{"formula": "NiSbTe", "sg": "P213", "xc": "MACE-MPA-0 (machine-learned potential)", "atomic volume [Å³/atom]": 21}
{"formula": "Be8SeO7", "sg": "P3m1", "xc": "DFT (r2SCAN)", "atomic volume [Å³/atom]": 8}
{"formula": "CaCdPH", "sg": "P63mc", "xc": "DFT (r2SCAN)", "atomic volume [Å³/atom]": 19}
{"formula": "FeAs4", "sg": "C2/m", "xc": "optPBE-vdW", "atomic volume [Å³/atom]": 19}
{"formula": "Ru5Pt3Al8", "sg": "Pm-3m", "xc": "DFT (r2SCAN)", "atomic volume [Å³/atom]": 13}
{"formula": "TiMoGe2Si2", "sg": "F222", "xc": "DFT (PBEsol)", "atomic volume [Å³/atom]": 14}
{"formula": "PdAuAgIn2", "sg": "P3m1", "xc": "hybrid DFT (HSE06)", "atomic volume [Å³/atom]": 20}
{"formula": "ScPd", "sg": "Cmcm", "xc": "PET-OMat-S (machine-learned potential)", "atomic volume [Å³/atom]": 19, "lab value": "ScPd (Pm-3m): volume 17.69 Å³/atom (diffraction)"}
{"formula": "Ga2BN2P", "sg": "Imm2", "xc": "DFT (PBEsol)", "atomic volume [Å³/atom]": 12}
{"formula": "Zr6FeCo5", "sg": "Cmmm", "xc": "PET-OMat-S (machine-learned potential)", "atomic volume [Å³/atom]": 16}
{"formula": "ordered CaRhSn0.5Si0.5N", "sg": "P21/m", "xc": "HSE03", "atomic volume [Å³/atom]": 17}
{"formula": "Ca2AsH", "sg": "P4/nmm", "xc": "N12", "atomic volume [Å³/atom]": 19}